Calculated properties

HSE06+BSE predicts that AlBiF6 (R-3) has a binding energy of the lowest direct exciton of 1.433 eV, an energy of the lowest bright exciton of 5.641 eV and a refractive index at 589 nm with excitons of 1.692. PET-OMat-S (machine-learned potential) gives CoPdSi (F-43m) a lowest optical phonon at the zone centre (negative if imaginary) of 229.1 cm⁻¹. r2SCAN gives CsIn5Bi2 (P3m1) a volume of 37 Å³/atom. PBEsol gives NiCa4 (Pm-3m) a Drude plasma energy (mean over directions) of 3.405 eV, a resistivity times mean free path, ρλ (mean over directions) of 20.36 10⁻¹⁶ Ω m², a Poisson's ratio (Hill average) of 0.252, a longitudinal speed of sound in a polycrystal of 4.644 km/s, a transverse speed of sound in a polycrystal of 2.675 km/s and an elastic Debye temperature of 275.2 K. LC-ωPBE gives cubic dicalcium germanide (biaxial ε∥ = +1.5%, (001) plane) a computed smallest direct gap of 5.035 eV. PBEsol gives Zn2AuCaSi (I4mm) a volume of 18 Å³/atom. PBEsol gives Al2CoTi (P4/mmm) a phonon-limited resistivity at 300 K of 16 μΩ cm. LDA gives Mg4CsPAs2 (P4/mmm) (biaxial ε∥ = +2%, (100) plane) an energy relative to the unstrained cell of 4.451 meV/atom and a mean in-plane stress, positive in tension of 1.411 GPa. r2SCAN predicts that AlBAs2 (P-4m2) (+1% biaxial strain in (001), no Poisson relaxation) has a mean distance to the nearest neighbour of 2.239 Å, a shortest distance from B to its first shell of neighbours of 2.180 Å and a longest distance from B to its first shell of neighbours of 2.180 Å. r2SCAN gives CsH2N (P1) a static dielectric constant of 8. PBEsol gives MgTl2SiSe4 (I-42m) a lowest optical phonon at the zone centre (negative if imaginary) of 23.10 cm⁻¹. r2SCAN predicts that Nb4Ir (I4/m) (remark: without LO-TO splitting) has a highest zone-center phonon frequency of 264 cm-1. r2SCAN predicts that Zr2SrKO6 (P4/mmm) has a formation energy of -3.1 eV/atom. As measured, unstrained GeO2 (rutile, P42/mnm) has a band gap of 4.68 eV (10 K, optical absorption). HSE06 predicts that rutile GeO2 (P42/mnm) (+3.6% shear strain between [001] and [100]) has a computed smallest direct gap of 3.810 eV, an energy relative to the unstrained cell of 5.925 meV/atom and a shear stress of 5.678 GPa. HSE12s predicts that VInSbF6 (P3) (+1% biaxial strain in the (0001) plane) has a largest spin moment on one atom of 2.419 μB. PBEsol gives InIrNbLi (F-43m) a bulk modulus of 170 GPa. r2SCAN gives Zn3PtMg3Ge2 (P-62m) a density of states within about 0.2 eV of the Fermi level of 0.263 states/eV per atom. r2SCAN gives AlNiP (P4/nmm) a volume of 13 Å³/atom. PET-MAD-S 1.6 (machine-learned potential) gives Au2GeSSe2 (Imm2) a lowest optical phonon at the zone centre (negative if imaginary) of 17.54 cm⁻¹. In the lab, unstrained AgGaO2 (α, delafossite, R-3m) shows a band gap of 2.38 eV. PBEsol gives alpha-silver gallate (R-3m) (-2% [0001] uniaxial strain) a computed band gap of 0.8 eV. Measurements on CdTe (cubic, F-43m) find a band gap of 1.45 eV. PBEsol predicts that cadmium(II) telluride (R3m) has a computed smallest direct gap of 0.660 eV. PBEsol gives V6IrCo (Pm-3) a phonon-limited resistivity at 300 K of 35 μΩ cm. PBEsol gives In4CdP4Se (R3m) (applied [1-100]–[11-20] shear of +3.6%) a lowest optical phonon at the zone centre (negative if imaginary) of 31.24 cm⁻¹. revTPSS gives Cu2MgGeSe4 (I-42m) a computed band gap of 0.3 eV. PBEsol gives ScBr2I (Cmcm) a shear modulus (Hill average) of 7.23 GPa, a Young's modulus (Hill average) of 17.74 GPa, a Poisson's ratio (Hill average) of 0.227, a longitudinal speed of sound in a polycrystal of 2.178 km/s and a transverse speed of sound in a polycrystal of 1.294 km/s. PBEsol gives K2PI5 (I4mm) a formation energy of -0.9 eV/atom. WC predicts that Pd2Ni2W (Cm) has a density of states within about 0.4 eV of the Fermi level of 0.888 states/eV per atom. PET-MAD-S 1.6+D3(BJ) (machine-learned potential) predicts that GaAlIn4P2As4 (Cm) (biaxial ε∥ = -1.5%, (001) plane) has an energy relative to the unstrained cell of 4.934 meV/atom and a mean in-plane stress, positive in tension of -2.111 GPa. r2SCAN gives FeEu2H6 (Fm-3m) (biaxial ε∥ = +1%, (001) plane) a net magnetic moment of 1.6 μB/atom. SevenNet-l3i5 (machine-learned potential) predicts that Rb4Br2IClF4 (Amm2) has a volume of 29 Å³/atom. Experimentally, unstrained InP (zincblende, F-43m) has a density of 4.81 g/cm³ (298 K). r2SCAN gives zinc blende indium monophosphide (+0.8% [110] uniaxial strain) a density of 4.682 g/cm³, a mean distance to the nearest neighbour of 2.558 Å, a shortest distance from In to its first shell of neighbours of 2.558 Å, a longest distance from In to its first shell of neighbours of 2.563 Å and a mean transverse strain of -0.221 %. r²SCAN+D3(BJ) predicts that BiMgSbF12 (P1) has a highest zone-centre vibration of the computed cell of 693.4 cm⁻¹ and an energy of mixing from MgBi2F12 and MgSb2F12 in the P-1 structure of 0.449 meV/atom.